| Crystal | Symmetry | Case | measured | Theory | Remark | Result |
|---|---|---|---|---|---|---|
| zinc-blende magnesium sulphide | - | - | - | DD-RSH-CAM | - | theoretical VBM–CBM gap 5.63 eV |
| Ni3RhAl4 | P4/mmm | - | - | r2SCAN meta-GGA | - | ρ 6.63 g cm⁻³; decomposition energy (negative if stable) 12 meV atom⁻¹; cohesive energy 5.00 eV atom⁻¹; N(E_F) 0.33 per eV per atom |
| Nb4VO12 | P1 | - | - | Boltzmann equation in r2SCAN+U | without scattering by spins | lattice thermal conductivity anisotropy κ_max/κ_min at room temperature (r2SCAN+U, BTE) 1.39; smallest principal value of the lattice thermal conductivity tensor at room temperature from the Boltzmann transport equation with r²SCAN+U 2.91 W/(m K); average lattice thermal conductivity at room temperature (r2SCAN+U) 3.62 W/(m K) |
| Ti3SnC2 MAX phase | - | - | - | Ziman's formula (on r2SCAN's electron-phonon coupling, with PBEsol's spin-orbit correction) | - | r2SCAN phonon-limited temperature coefficient of resistivity α at room temperature with any correction for spin-orbit coupling 0.447 % per K |
| CaZn2Sb2 | P-3m1, no. 164 | - | volume 25.50 Å³/atom (diffraction) | r2SCAN meta-GGA | - | volume per atom 25.5 Å^3/atom |
| BaY2ZnO5 | Pnma, no. 62 | - | - | r2SCAN+rVV10 | - | modulus of rigidity (G) 70 GPa; modulus of elasticity in tension 181 GPa |
| Zn2GaO2N | Cmc2_1, no. 36 | - | - | r2SCANh | - | ε_∞ 4.33; lowest zone-centre optical mode frequency 85 1/cm; highest zone-centre vibrational frequency including the LO shift 725 1/cm |
| NiGaSn | F-43m, no. 216 | wavelength: 555, thickness: 200 | - | DFT (PBEsol) | - | b* -1; C* 6; flat-surface solar absorptance 33 %; luminous transmittance in daylight (200 nm film) 0.00 %; photon-energy span of the hyperbolic band 0.00 eV; reflectance difference between polarizations at 555 nm 0 points |
| Cu2HgGeTe2Se2 | C2, no. 5 | - | - | Boltzmann equation in r2SCAN | - | average phonon linewidth-to-frequency ratio at room temperature from the Boltzmann transport equation with r2SCAN 3.10 %; r2SCAN BTE coherent share of κ_lat at room temperature 4.31 % |
| La3CoZn | C2/m | (11-1) surface, no spin | - | r2SCAN meta-GGA | - | surface energy 0.82 J/m² |
| BiScSe3 | Pnma, no. 62 | - | - | r2SCAN+rVV10 | - | modulus of rigidity (G) 20 GPa; modulus of elasticity in tension 51 GPa |
| Sc3TaN4 | Cmmm, no. 65 | - | - | r2SCAN meta-GGA | - | volume per atom 11.0 Å^3/atom |
| Y2SnSe | R-3m, no. 166 | temperature: 300 | - | HSE06 hybrid DFT | - | proportion of heat-carrying phonon scattering due to 4-phonon interactions at room temperature (Peierls-Boltzmann equation, HSE06 hybrid functional) 11.6 %; phonon mean-free-path at a normalised accumulated thermal conductivity of 0.5 at room temperature (Peierls–Boltzmann equation, HSE06) 17.3 nm; increase in lattice thermal conductivity on isotopic purification at room temperature (HSE06) 4.5 % |
| CuGeAsS | Pmn2_1, no. 31 | - | - | HSE06 hybrid DFT | - | theoretical E_g^dir 0.99 eV |
| IrCu3 | Pm-3m, no. 221 | - | - | r2SCAN meta-GGA | - | volume per atom 12.2 Å^3/atom |
| niobium tin carbide MAX phase | - | - | - | r2SCAN meta-GGA | - | formation enthalpy -0.49 eV atom⁻¹ |
| rhombohedral lanthanum gallium oxide | - | - | - | r2SCAN meta-GGA | - | formation enthalpy -2.96 eV atom⁻¹ |
| SrSn3Se4 | Pm, no. 6 | - | - | a photodiode's simulation (drift-diffusion, with HSE06's gap and carriers and r2SCAN+rVV10's spectrum) | - | photodiode cut-off frequency 6.26 GHz; η × f_3dB 6.20 GHz; saturation photocurrent density 1332.3 A/cm²; quantum efficiency under 980 nm illumination 99 % |
| YAuIn2 | Cmcm | spin-orbit: if heavy | - | the bands' velocities (r2SCAN, with PBEsol's spin-orbit correction) | - | unscreened plasma frequency (r2SCAN, spin-orbit corrected where applicable) 3.72 eV |
| La7Nb3W4O30 | P-1, no. 2 | - | - | HSE06 hybrid DFT | - | theoretical E_g^dir 4.93 eV; theoretical electronic band gap E_g with SOC included 4.87 eV; ρ 7.07 g cm⁻³; decomposition energy (negative if stable) 6 meV atom⁻¹ |
| Na3Mn2SbO6 | C2/m, no. 12 | - | - | r2SCAN+U | - | theoretical VBM–CBM gap 1.81 eV |
| Ca3Zn4Ge4 | Immm, no. 71 | wavelength: 920, thickness: 10 | - | r2SCAN meta-GGA | - | volume-normalized absorption cross-section of a small spherical particle in water, averaged over λ = 400–700 nm 8.5 μm² per μm³; volume-normalized absorption cross-section of a small spherical particle in water, averaged over λ = 700–1350 nm 3.3 μm² per μm³; avg. imaginary dielectric constant from band-to-band transitions (800–2500 nm) 15.5 |
| Na2[B(OH)4]Cl | P4/nmm | - | volume 10.64 Å³/atom (diffraction) | r2SCAN meta-GGA | - | volume per atom 10.4 Å^3/atom |
| wurtzite zinc(II) oxide | - | - | band gap 3.4 eV (298 K) | r2SCAN meta-GGA | - | theoretical VBM–CBM gap 1.24 eV |